| compound | space group | system | functional | volume [Å³/atom] | experiment |
|---|---|---|---|---|---|
| LiYSeTe | R3m | - | rev-vdW-DF2 | 25.4 | - |
| Si3C | No. 164 | - | DFT (PBEsol) | 14.5 | - |
| Ba3SrTa2O9 | P-3m1 | - | DFT (PBEsol) | 15.4 | Ba3SrTa2O9 (P63/mmc): volume 16.34 Å³/atom (diffraction) |
| Cr3Si (chromium silicide) | No. 223 | - | BEEF-vdW | 11.5 | volume 11.81 Å³/atom (diffraction) |
| InSiTe3 | R-3 | - | vdW-DF3-opt1 | 30.6 | - |
| Ta3AgAu2 | C2/m | - | vdW-DF-cx | 17.0 | - |
| Cu2SnTe3 | Imm2 | at 6 GPa | DFT (PBEsol) | 25.6 | - |
| intermetallic TiTa2Nb3 | No. 123 | uniaxial strain ε = -3% along [110] | DFT (PBEsol) | 17.3 | - |
| ordered ZnS0.6Se0.2Te0.2 | No. 160 | (10-10) in-plane biaxial strain of +3% | DFT (PBEsol) | 22.2 | - |
| intermetallic BaPt3 | No. 166 | - | vdW-DF-cx | 24.0 | - |
| zinc-blende CdTe | F-43m | +0.8% uniaxial strain along [110] | MS2 | 34.7 | unstrained CdTe (F-43m): volume 34.01 Å³/atom (diffraction) |
| intermetallic Sc3ZnGa2 | No. 123 | - | PET-OMAD-S (machine-learned potential) | 18.0 | - |
| Li2ZrI6 (lithium zirconium iodide) | No. 148 | - | PET-OMAD-S+D3(BJ) (machine-learned potential) | 29.8 | - |
| intermetallic HfPd4Au | No. 216 | - | vdW-DF-C09 | 16.1 | - |
| Mo2BSi | P63/mmc | - | DFT (PBEsol) | 12.8 | - |
| intermetallic SrYAl3Ga | No. 160 | - | HSE06 hybrid DFT | 21.5 | - |
| ZnSiPSb | No. 9 | (001) in-plane biaxial strain of -0.75% | PBEsol+D3(BJ) | 21.8 | - |
| Al3NPAs | P3m1 | at 4 GPa | MACE-MPA-0 (machine-learned potential) | 17.1 | - |
| 4H-Ag | P63/mmc | +2.4% uniaxial strain along [11-20] | r2SCAN+D3(BJ) | 17.0 | unstrained Ag (P63/mmc): volume 18.04 Å³/atom (diffraction) |
| T′-La2PdO4 | - | - | HSE06 hybrid DFT | 14.7 | volume 14.82 Å³/atom (diffraction) |
| BaPtSeO6 | P312 | - | PET-OMat-S (machine-learned potential) | 15.0 | - |
| Ba4P2O | No. 64 | - | r2SCAN+D3(BJ)-ATM | 31.5 | - |
| LiSrSb | P4/nmm | - | r2SCAN+SOC | 27.9 | LiSrSb (Pnma): volume 27.29 Å³/atom (diffraction) |
| ordered NaIn0.5Ga0.5S2 | No. 121 | - | DFT-LDA | 23.6 | - |